First-principles data

Within r2SCAN meta-GGA, wurtzite GaP (P63mc) is found to have a calculated lowest direct bandgap of 1.743 eV. In experiments on GaP (P63mc), the band gap is 2.19 eV (nanostructure, film, 10 K, photoluminescence excitation). Within GAM, Bi2O2Se (I4/mmm) (-0.5% uniaxial strain along [100]) is found to have a calculated lowest direct bandgap of 1.014 eV. Within RS-DDH, CaMgAsO4F (C2/c) (under 12 GPa pressure) is found to have a calculated lowest direct bandgap of 8.486 eV. Within HSE06 hybrid DFT, BaAu2PbTe4 (barium gold lead telluride) (I222) is found to have a calculated lowest direct bandgap of 0.166 eV, a Hill shear modulus of 7.97 GPa, a polycrystalline Young's modulus (Hill) of 21.06 GPa, a polycrystalline Poisson's ratio ν (Hill average) of 0.322, an isotropic aggregate VP of 2.057 km/s and a polycrystalline shear wave velocity of 1.054 km/s. K6Au4BrCl (I4/mmm) was studied in GW (G0W0@r²SCAN), where its calculated lowest direct bandgap equals 1.749 eV. In4P2AsSb (P-42m) was studied in HSE06 hybrid DFT, where its calculated lowest direct bandgap equals 0.506 eV. Within r2SCAN meta-GGA, Sr2AsCl (R-3m) (+3% biaxial strain in (0001), no Poisson relaxation) is found to have a calculated lowest direct bandgap of 1.733 eV. MgCdZnO3 (magnesium cadmium zinc oxide) (P21/m) was studied in HSEsol, where its calculated lowest direct bandgap equals 2.700 eV. Within HSE06 hybrid DFT, MgCdZn2O4 (magnesium cadmium zinc oxide) (I-42m) is found to have a calculated lowest direct bandgap of 2.460 eV. corundum-type Ga2O3 (+1.5% axial strain in the [1-100] direction) was studied in GGA-PBEsol, where its calculated lowest direct bandgap equals 2.856 eV. In experiments on unstrained Ga2O3 (corundum, R-3c), the smallest direct gap is 5.32 eV. BiRhI6 (bismuth rhodium iodide) (C2) (-1.5% axial strain in the [100] direction) was studied in r²SCANh, where its calculated lowest direct bandgap equals 2.037 eV. Within DFT-LDA, InCl2Br (C2/m) (+3% shear, axes [010] and [001]) is found to have a calculated lowest direct bandgap of 3.001 eV. Within r2SCAN meta-GGA, Sc4GaAl3N8 (scandium gallium aluminum nitride) (R3m) is found to have a calculated lowest direct bandgap of 1.463 eV. Within HLE17, Ca3In2O6 (calcium indium oxide) (I4/mmm) (under 6 GPa pressure) is found to have a calculated lowest direct bandgap of 2.750 eV. Sr6SnGeNF (F-43m) (in the Sr6SnPbNF lattice) was studied in HSE06 hybrid DFT, where its calculated lowest direct bandgap equals 0.420 eV. Within evGW@r²SCAN, CaSnSe2 (R-3m) (on the lattice of SrSnSe2) is found to have a calculated lowest direct bandgap of 1.724 eV. Within HSE06 hybrid DFT, Sc2AlN3 (scandium aluminum nitride) (Immm) (under 2 GPa pressure) is found to have a calculated lowest direct bandgap of 2.873 eV. AgAuN4Te2 (P-1) (+1.5% uniaxial strain along [010], other dimensions held) was studied in HSE06+D3 (remark: doubtful: a control may not isolate what it is meant to, or may not be quite as described), where its calculated lowest direct bandgap equals 1.146 eV. SnFBr (C2/m) was studied in vdW-DF, where its calculated lowest direct bandgap equals 2.613 eV. Within GGA-PBEsol, cubic In2O3 is found to have a calculated lowest direct bandgap of 1.039 eV. Measurements on it find a band gap of 2.9 eV (bixbyite). Within DFT-LDA, Cd2HgZn3Te6 (cadmium mercury zinc telluride) (P3m1) is found to have a calculated lowest direct bandgap of 0.187 eV. Within GW (G0W0@r²SCAN), BeLiAgGeS4 (I-4) is found to have a calculated lowest direct bandgap of 2.892 eV. zinc-blende CdS (F-43m) (+6.75% shear strain between [001] and [110]) was studied in HSE06 hybrid DFT, where its calculated lowest direct bandgap equals 1.972 eV. In experiments on unstrained CdS (zincblende, F-43m), the band gap is 2.4 eV (300 K, direct). Na3Ba2CaP2Bi (Amm2) was studied in HISS, where its calculated lowest direct bandgap equals 1.548 eV.